Calculated properties

| compound | space group | case | functional | remark | highest optical phonon frequency at Γ [cm^-1] | measured |
|---|---|---|---|---|---|---|
| trigonal Cd₂MgSe₂Te | P3m1, #156 | - | DFT (r2SCAN) | without LO-TO splitting | 302 | - |
| Zr3Ta3SiAs2 | P-62m | - | SevenNet-0 (machine-learned potential) | without LO-TO splitting | 374 | - |
| AuC2N3 | Cmcm | - | rev-vdW-DF2 | without LO-TO splitting | 2403 | - |
| triclinic AlPSSe₃ | P1, #1 | - | PET-OMAD-S (machine-learned potential) | without LO-TO splitting | 498 | - |
| tetragonal MgIn₃ | I4/mmm, #139 | in the TiIn₃ lattice | DFT (PBEsol) | without LO-TO splitting | 231 | - |
| rhombohedral NiGeO₃ | R3̄, #148 | - | hybrid DFT (HSE06) | without LO-TO splitting | 718 | - |
| orthorhombic PtSb₂ | Pnnm, #58 | - | hybrid DFT (HSE06) | without LO-TO splitting | 211 | PtSb2 (Pa-3): highest zone-centre phonon = 202 cm⁻¹ (single crystal, 295 K, far-infrared reflectivity) |
| tetragonal TaRu₅Si₄ | P4/mmm, #123 | (110) plane strained biaxially by -0.75% | SevenNet-0 (machine-learned potential) | without LO-TO splitting | 358 | - |
| monoclinic Pb₂TiF₈ | C2/m, #12 | - | DFT (LDA) | without LO-TO splitting | 632 | - |
| orthorhombic Co₃Al₂Ge₂ | Immm, #71 | (100) plane strained biaxially by +1%, remaining dimensions unchanged | CHGNet 0.3.0 (machine-learned potential) | without LO-TO splitting | 246 | - |
| orthorhombic GaAl₂As₃ | Imm2, #44 | at p = 4 GPa | DFT (PBEsol) | without LO-TO splitting | 379 | - |
| hexagonal LiBeP | P6₃/mmc, #194 | - | PET-OMat-S (machine-learned potential) | without LO-TO splitting | 684 | - |
| hexagonal BaNiO₃ | P6₃mc, #186 | [11̄00] axis strained uniaxially by +1.6% | DFT (r2SCAN) | doubtful; without LO-TO splitting | 646 | - |
| monoclinic Mg₂BeHgZn₂Te₆ | C2, #5 | [100], [010] shear strain component = +4.5% | DFT (r2SCAN) | without LO-TO splitting | 427 | - |
| rhombohedral ZnSe | R3m, #160 | - | DFT (PBEsol) | without LO-TO splitting | 242 | ZnSe (zinc blende, F-43m): highest zone-centre phonon = 205 cm⁻¹ (powder, 300 K, Raman scattering) |
| NbSe | P63/mmc | - | DFT (PBEsol) | without LO-TO splitting | 243 | - |
| CuAlSe2 | P42/m | - | DFT (r2SCAN) | without LO-TO splitting | 434 | - |
| cubic LiCdCl₃ | Pm3̄m, #221 | - | DFT (PBEsol) | without LO-TO splitting | 272 | - |
| cubic Sr₂Au | Fm3̄m, #225 | - | DFT (PBEsol) | without LO-TO splitting | 124 | - |
| tetragonal Y₂ZrP₃ | I4/mmm, #139 | (001) plane strained biaxially by +1%, remaining dimensions unchanged | hybrid DFT (HSE06) | without LO-TO splitting | 341 | - |
| monoclinic KMgCuSe₂ | P2/c, #13 | at p = 4 GPa | DFT (PBEsol) | without LO-TO splitting | 382 | - |
| tetragonal Au₂ZnGeS₄ | I4̄2m, #121 | - | PET-MAD-S 1.6 (machine-learned potential) | without LO-TO splitting | 334 | - |
| tetragonal YZnSn₂ | P4/nmm, #129 | - | DFT (PBEsol) | without LO-TO splitting | 186 | - |
| orthorhombic TiRu₂RhAl₂ | Cmmm, #65 | [010] axis strained uniaxially by -1.2% | hybrid DFT (HSE06) | without LO-TO splitting | 364 | - |
| epsilon-Cu₃Sn | Pmmn, #59 | (001) plane strained biaxially by +1.6% | DFT (PBEsol) | without LO-TO splitting | 212 | - |
| cubic KTaO₃ | Pm3̄m, #221 | [110] axis strained uniaxially by +1% | DFT (r2SCAN) | without LO-TO splitting | 534 | unstrained KTaO3 (Pm-3m): highest zone-centre phonon = 543 cm⁻¹ (powder, 300 K, infrared reflectivity) |
| tetragonal Ti₃Ag₄ | I4/mmm, #139 | - | DFT (r2SCAN) | without LO-TO splitting | 286 | - |
| cubic K₂TiRuO₆ | Fm3̄m, #225 | - | DFT (PBEsol) | without LO-TO splitting | 805 | - |
| tetragonal BiSbO₄ | I4₁/a, #88 | - | PET-MAD-S 1.6 (machine-learned potential) | without LO-TO splitting | 701 | BiSbO4 (C2/c): highest zone-centre phonon = 783 cm⁻¹ (powder, Raman) |
| rhombohedral ZrNb₃C₃ | R3m, #160 | - | DFT (r2SCAN) | without LO-TO splitting | 650 | - |
| tetragonal Be₂SnSiAs₄ | I4̄, #82 | (110) plane strained biaxially by -0.8% | DFT (PBEsol) | without LO-TO splitting | 574 | - |
| orthorhombic La₃Y₃Zn₃AlSn₂ | Imm2, #44 | in the La₃Y₃Zn₃AlGa₂ lattice | DFT (PBEsol) | without LO-TO splitting | 252 | - |